Calculated properties

In experiments on PbSe (Fm-3m), the volume is 28.71 Å³/atom (diffraction). We ran r2SCAN+rVV10 on PbSe in P63/mmc and found that its volume per atom is 29.0 Å³ per atom.
When TaNb$_2$Mo$_8$ intermetallic in C2/m is calculated with r2SCAN, the volume per atom is 16.2 Å³ per atom.
In the lab, TiPd3 (Pm-3m) shows a volume of 13.94 Å³/atom (diffraction). When L12 TiPd$_3$ in Pm-3m is calculated with r2SCAN, the volume per atom is 14.8 Å³ per atom.
We ran r2SCAN on the barium tin oxide BaSn$_2$O$_3$ in C2/c and found that its volume per atom is 20.9 Å³ per atom.
We ran PET-OMat-S (machine-learned potential) on Y$_3$Cu$_2$In$_3$ intermetallic in P-62m and found that its volume per atom is 23.1 Å³ per atom.
When Fr$_3$RbCu$_3$Ag intermetallic in Fmmm is calculated with HSE06, the volume per atom is 44.7 Å³ per atom.
We ran PBEsol on L12 Fe$_3$Ni and found that its volume per atom is 10.6 Å³ per atom.
When the scandium nickel arsenide Sc$_2$NiAs in Amm2 is calculated with PBEsol, the volume per atom is 17.2 Å³ per atom.
Experiment gives CuInO2 (R-3m) a volume of 13.60 Å³/atom (diffraction). We ran HSE06 on delafossite CuInO$_2$ and found that its volume per atom is 13.7 Å³ per atom.
We ran r2SCAN on ZrTi$_2$Re$_8$Al intermetallic in P3m1 and found that its volume per atom is 16.3 Å³ per atom.
In the lab, Li2O (Fm-3m) shows a volume of 8.18 Å³/atom (diffraction). We ran rigid-ion Morse (force field) on the lithium oxide Li$_2$O in P4$_2$/mnm and found that its volume per atom is 10.0 Å³ per atom.
When the sodium manganese oxide NaMn$_3$O$_6$ in C2/m is calculated with PBEsol, the volume per atom is 11.7 Å³ per atom.
We ran PET-OMat-S (machine-learned potential) on GeSb$_3$ in R-3m and found that its volume per atom is 29.1 Å³ per atom.
We ran r2SCAN+SOC on Sr$_2$Zn$_2$InGa$_5$ intermetallic in C2 and found that its volume per atom is 21.4 Å³ per atom.
We ran MACE-MPA-0 (machine-learned potential) on the iron nickel boride FeNiB$_2$ in P2$_1$/m and found that its volume per atom is 7.9 Å³ per atom.
We ran HSE06 on MgIn$_2$Se$_2$Te$_2$ in C2 and found that its volume per atom is 32.7 Å³ per atom.